Calculations on Li<sub>3</sub>FeN<sub>2</sub> (lithium nitridoferrate(III)) (Ibam) with rSCAN yield a density of states within about 0.4 eV of the Fermi level of 0.391 states/eV per atom, a spin polarisation near the Fermi level of 44.98 % and a largest spin moment on one atom of 1.960 μB.

With PBEsol, we obtain for Ti<sub>8</sub>N<sub>5</sub> (P-4m2) (under biaxial strain of +1.5% in the (100) plane) a density of states within about 0.4 eV of the Fermi level of 0.550 states/eV per atom, an energy relative to the unstrained cell of 5.592 meV/atom and a mean in-plane stress, positive in tension of 5.512 GPa.

With PBE, we obtain for ReMoO<sub>6</sub> (Cmmm) (under biaxial strain of +1.5% in the (100) plane, other dimensions fixed) (remark: doubtful) a density of states within about 0.4 eV of the Fermi level of 0.228 states/eV per atom and an energy relative to the unstrained cell of 9.599 meV/atom.

With PBE+D3(BJ), we obtain for W4SeTe7 (Pm) (+3% biaxial strain in the (001) plane) a density of states within about 0.4 eV of the Fermi level of 0.329 states/eV per atom, an energy relative to the unstrained cell of 21.89 meV/atom and a mean in-plane stress, positive in tension of 4.682 GPa.

With PBE, we obtain for MnPO<sub>4</sub> (manganese(III) orthophosphate) (Cmcm) (under biaxial strain of +1% in the (001) plane) a density of states within about 0.4 eV of the Fermi level of 0.136 states/eV per atom, a spin polarisation near the Fermi level of 99.91 %, a largest spin moment on one atom of 3.677 μB, an energy relative to the unstrained cell of 1.354 meV/atom and a mean in-plane stress, positive in tension of 2.257 GPa.

Calculations on ThB<sub>12</sub> (thorium dodecaboride) (Fm-3m) (under biaxial strain of -1.2% in the (111) plane) with PBEsol yield a density of states within about 0.4 eV of the Fermi level of 0.126 states/eV per atom, an energy relative to the unstrained cell of 4.871 meV/atom and a mean in-plane stress, positive in tension of -7.832 GPa.

Calculations on beta-cobalt metal (in the ferromagnetic phase) with PW91 yield a density of states within about 0.4 eV of the Fermi level of 1.208 states/eV per atom, a spin polarisation near the Fermi level of -63.30 % and a largest spin moment on one atom of 1.617 μB. In the lab, Co (cubic close-packed (fcc), nanocrystalline, Fm-3m) shows an ordered moment of 1.8 μB (film, 21.6 nm, for Co, 300 K, SQUID magnetometry).

Calculations on TaNbMo<sub>2</sub>Co<sub>8</sub> (P3m1) (under uniaxial strain of +2% in the [1-100] direction) with PBE yield a density of states within about 0.4 eV of the Fermi level of 1.439 states/eV per atom, a spin polarisation near the Fermi level of -10.62 % and a largest spin moment on one atom of 0.959 μB.

With PBEsol, we obtain for In<sub>2</sub>TeP (P4mm) (external pressure of 1 GPa) a density of states within about 0.4 eV of the Fermi level of 0.197 states/eV per atom.

With vdW-DF2, we obtain for Mg<sub>2</sub>NiCd<sub>2</sub>Zn (F222) (under uniaxial strain of +2% in the [100] direction, other dimensions fixed) a density of states within about 0.4 eV of the Fermi level of 0.346 states/eV per atom, an energy relative to the unstrained cell of 1.868 meV/atom and a uniaxial stress, positive in tension of 1.609 GPa.

With PBE, we obtain for W<sub>3</sub>O<sub>8</sub> (Cmmm) a density of states within about 0.4 eV of the Fermi level of 0.327 states/eV per atom.

Calculations on WAsBr (P3m1) with MS2 yield a density of states within about 0.4 eV of the Fermi level of 0.421 states/eV per atom.

With PBEsol, we obtain for WAl<sub>5</sub> (P6<sub>3</sub>22) a density of states within about 0.4 eV of the Fermi level of 0.181 states/eV per atom.

Calculations on Li<sub>2</sub>MnCo<sub>3</sub>O<sub>8</sub> (R3m) with PBE+U yield a density of states within about 0.4 eV of the Fermi level of 0.505 states/eV per atom, a spin polarisation near the Fermi level of 32.06 % and a largest spin moment on one atom of 3.798 μB.

Calculations on WBiO<sub>4</sub> (I4<sub>1</sub>/a) with PBEsol yield a density of states within about 0.4 eV of the Fermi level of 0.453 states/eV per atom.

With PBE, we obtain for La3TiAl2O9 (P4/mmm) a density of states within about 0.4 eV of the Fermi level of 0.202 states/eV per atom, a spin polarisation near the Fermi level of 29.17 % and a largest spin moment on one atom of 0.512 μB.

With r2SCAN+rVV10, we obtain for NdGa<sub>3</sub> (Pm-3m) (under biaxial strain of -0.8% in the (001) plane) a density of states within about 0.4 eV of the Fermi level of 0.677 states/eV per atom.

With optB88-vdW, we obtain for NbMo<sub>3</sub>Se<sub>8</sub> (Pm) a density of states within about 0.4 eV of the Fermi level of 0.353 states/eV per atom.

With PBEsol, we obtain for TaVSe5 (Cmmm) a density of states within about 0.4 eV of the Fermi level of 0.677 states/eV per atom.

With PBE, we obtain for CsKNO<sub>8</sub>I (I-4m2) (under uniaxial strain of -1.2% in the [110] direction) (remark: doubtful: the average over energy may be far from the value at the Fermi level itself, and can even change the other way) a density of states within about 0.4 eV of the Fermi level of 0.638 states/eV per atom.

Calculations on Ta2NbC3 (P3) with PBE yield a density of states within about 0.4 eV of the Fermi level of 0.515 states/eV per atom.

Calculations on HfZr<sub>2</sub>NbO<sub>8</sub> (P-4m2) with AM05 (remark: doubtful) yield a density of states within about 0.4 eV of the Fermi level of 0.252 states/eV per atom.

Calculations on Pd<sub>7</sub>Se<sub>2</sub> (P2<sub>1</sub>/c) (under biaxial strain of -3.6% in the (010) plane) with PBE yield a density of states within about 0.4 eV of the Fermi level of 0.582 states/eV per atom.

With PBEsol, we obtain for CaCu<sub>3</sub>Os<sub>4</sub>O<sub>12</sub> (Im-3) a density of states within about 0.4 eV of the Fermi level of 0.790 states/eV per atom, a spin polarisation near the Fermi level of 1.04 % and a largest spin moment on one atom of 0.151 μB.

Calculations on Ag<sub>3</sub>CuAl<sub>8</sub> (C222) with PBE+D3(BJ) (remark: doubtful) yield a density of states within about 0.4 eV of the Fermi level of 0.295 states/eV per atom.

With PBE, we obtain for ScFe6Ga6 (Immm) a density of states within about 0.4 eV of the Fermi level of 0.499 states/eV per atom, a spin polarisation near the Fermi level of -21.76 % and a largest spin moment on one atom of 1.877 μB.

Calculations on Mo<sub>3</sub>Ru<sub>3</sub>Al<sub>5</sub> (Cm) (under biaxial strain of +2.4% in the (001) plane) with PBE yield a density of states within about 0.4 eV of the Fermi level of 0.753 states/eV per atom.

Calculations on Fe3S4 (Fd-3m) with PBEsol yield a density of states within about 0.4 eV of the Fermi level of 0.958 states/eV per atom, a spin polarisation near the Fermi level of -32.61 % and a largest spin moment on one atom of 1.494 μB.

With r2SCAN, we obtain for ZrHf<sub>7</sub>Si<sub>8</sub> (Pmmm) a density of states within about 0.4 eV of the Fermi level of 0.462 states/eV per atom.

With PBEsol, we obtain for Na9Sn4 (Cmcm) (+3% biaxial strain in the (001) plane, other dimensions held) a density of states within about 0.4 eV of the Fermi level of 0.297 states/eV per atom, an energy relative to the unstrained cell of 8.114 meV/atom and a mean in-plane stress, positive in tension of 1.453 GPa.

With WC, we obtain for Ti3C2Ge (P63/mmc) a density of states within about 0.4 eV of the Fermi level of 0.317 states/eV per atom.

With PBE, we obtain for Co2PtPd (Cmmm) (spins alternating (100) planes) a density of states within about 0.4 eV of the Fermi level of 1.642 states/eV per atom and a largest spin moment on one atom of 1.817 μB.